DFT results

AlAsO₄ (space group P2₁, no. 4) (on the lattice of AlPO4) was studied in HSE06+BSE, where its binding energy of the first direct exciton equals 1.752 eV and its n(589 nm) with excitonic effects equals 1.612. In experiments on unstrained AlAsO4 (trigonal, P3121), the refractive index is 1.596 (at 589.6 nm). Within MACE-MPA-0 (machine-learned potential), MgHfGeO₅ (space group Cmc2₁, no. 36) is found to have a bulk modulus K of 127 GPa. Within HSEsol, ordered W₀.₈Mo₀.₂C (space group P-6m2, no. 187) is found to have a calculated bandgap energy of 0.00 eV. Within r²SCAN, PtAu₂Zn (space group P4mm, no. 99) is found to have an ab-plane electron-phonon resistivity at 300 K of 5.316 micro-ohm cm, a phonon-limited electrical resistivity ρc at 300 K of 5.079 micro-ohm cm, a λ of 0.247 and a mean free path of electrons at 300 K of 20.55 nm. Within PBEsol, AlPt2Zn2Ga2 (space group R-3m) (on the lattice of MgPt2Zn2Ga2) is found to have a DOS near EF (about ±0.2 eV) of 0.329 states/eV per atom. MgAg5 (space group F-43m) was studied in HSE06, where its V/N equals 19.4 Å³/atom. Within r²SCAN, NbNO (space group C2/m, no. 12) is found to have a calculated bandgap energy of 2.00 eV. Experiment gives NbNO (P21/c) a band gap of 2.1 eV (film). Within AM05, VIrO₄ (space group Cmmm, no. 65) is found to have a magnetic moment per atom of 0.11 μB/atom. Within r²SCAN, Cd₃Zn₂Se₂Te₃ (space group R3m, no. 160) (-1.5% biaxial strain in the (0001) plane) is found to have a V/N of 29.4 Å³/atom. ZrAuIn (space group Cmcm) was studied in rSCAN (remark: doubtful: it includes the strain energy of another functional's geometry), where its enthalpy of formation equals -0.49 eV/atom. Within PET-OMAD-S (machine-learned potential), ZnCdSn2P3Sb (space group P1) is found to have a bulk modulus K of 59 GPa. Within r²SCAN, ScInAl₂N₄ (space group P-4m2, no. 115) (at 10 GPa) (remark: without LO-TO splitting) is found to have a highest-frequency Γ mode without LO–TO splitting of 799 cm^-1. MgCd3Se2S2 (space group Cmm2) was studied in r²SCAN, where its static k value equals 8.7. InNbO₄ (space group P2/c, no. 13) was studied in r²SCAN, where its G_VRH equals 68.48 GPa, its Young's modulus (Voigt–Reuss–Hill average) equals 182.6 GPa, its Poisson's ratio νH in the Hill approximation equals 0.333, its aggregate compressional wave velocity VP equals 6.641 km s⁻¹, its transverse elastic wave velocity in the polycrystal equals 3.323 km s⁻¹ and its Debye temperature from elastic constants equals 483.1 K. Na3Ba3P2Sb (space group P-62m) was studied in r²SCAN, where its unit-cell edge length a equals 8.116 Å, its unit-cell edge length c equals 4.809 Å, its D_calc equals 4.024 g cm⁻³, its mean distance to the closest neighbouring atom equals 3.201 Å and its mean bond length at the Ba site for 15-fold coordination equals 3.757 Å. Within HSE06+BSE, NaGeO6I (space group P312) (-3% biaxial strain in the (0001) plane, other dimensions held) is found to have a binding energy of the first direct exciton of 1.583 eV, an energy of the lowest optically active exciton of 4.648 eV and a n(589 nm) with excitonic effects of 1.847. Within MACE-MPA-0 (machine-learned potential), W₃In (space group Pm-3n, no. 223) is found to have an aggregate compressional wave velocity VP of 4.751 km s⁻¹, a transverse elastic wave velocity in the polycrystal of 2.264 km s⁻¹ and a Debye temperature from elastic constants of 296.1 K. Cd₂MnS₃ (space group P6₃mc, no. 186) (+3% biaxial strain in the (11-20) plane, other dimensions held) was studied in PBEsol+DMFT (remark: not the ground state), where its calculated bandgap energy equals 1.61 eV. Within PBEsol, Mg₂Pt₆B (space group Fm-3m, no. 225) is found to have a softest optical mode frequency at q = 0 (negative if unstable) of 54.84 cm^-1, a λ of 0.220 and a mean free path of electrons at 300 K of 8.398 nm. Mg2CdZnSe4 (space group Cm) was studied in BLYP+D3, where its orientationally averaged effective hole mass (harmonic average) equals 0.406 m_e. PdSnS₂ (space group R-3m, no. 166) was studied in WC, where its softest optical mode frequency at q = 0 (negative if unstable) equals 101.4 cm^-1. AuAl₄Si (space group P4/mmm, no. 123) was studied in PBEsol, where its bulk modulus K equals 98 GPa. Ca2CdSeO6 (space group R-3) was studied in HSE06 (remark: doubtful), where its orientationally averaged effective hole mass (harmonic average) equals 2.369 m_e. Within PET-OMat-S (machine-learned potential), In₂Te₃ (space group I4₁md, no. 109) (remark: without LO-TO splitting) is found to have a highest-frequency Γ mode without LO–TO splitting of 192 cm^-1.